Crystal & Symmetry & Functional & Result & lab value \\
\hline
In2BPSb2 & I-4m2 & PET-OMAD-S (machine-learned potential) & C$_{44}$ 37.03 GPa; ν$_{VRH}$ 0.311; Vickers hardness (empirical model) 4.068 GPa; longitudinal acoustic velocity (polycrystalline average) 4.182 km s⁻¹; isotropic aggregate V$_S$ 2.191 km s⁻¹; Debye temperature Θ$_D$ from the average sound velocity 248.2 K & - \\
NaCuSi & P6$_3$/mmc & PET-MAD-S 1.6 (machine-learned potential) & C$_{44}$ 16.95 GPa; ν$_{VRH}$ 0.333; longitudinal acoustic velocity (polycrystalline average) 4.646 km s⁻¹; isotropic aggregate V$_S$ 2.327 km s⁻¹; Debye temperature Θ$_D$ from the average sound velocity 284.1 K & - \\
chalcopyrite CdGeAs$_2$ & I-42d & PET-OMAD-S (machine-learned potential) & C$_{44}$ 33.87 GPa; ν$_{VRH}$ 0.306; longitudinal acoustic velocity (polycrystalline average) 4.104 km s⁻¹; isotropic aggregate V$_S$ 2.171 km s⁻¹; Debye temperature Θ$_D$ from the average sound velocity 247.0 K & C44 42.1 GPa (tetragonal, single crystal, 298 K), Poisson's ratio 0.315, longitudinal speed of sound 3.78 km/s, Debye temperature 257 K (chalcopyrite, 4.2 K, from elastic constants) \\
defect chalcopyrite CdIn$_2$Se$_4$ & I-4 & GGA-PBEsol & C$_{44}$ 22.82 GPa; highest zone-center phonon frequency of the computed cell 213.8 cm^-1; ν$_{VRH}$ 0.274; longitudinal acoustic velocity (polycrystalline average) 2.999 km s⁻¹; isotropic aggregate V$_S$ 1.672 km s⁻¹; Debye temperature Θ$_D$ from the average sound velocity 182.1 K & - \\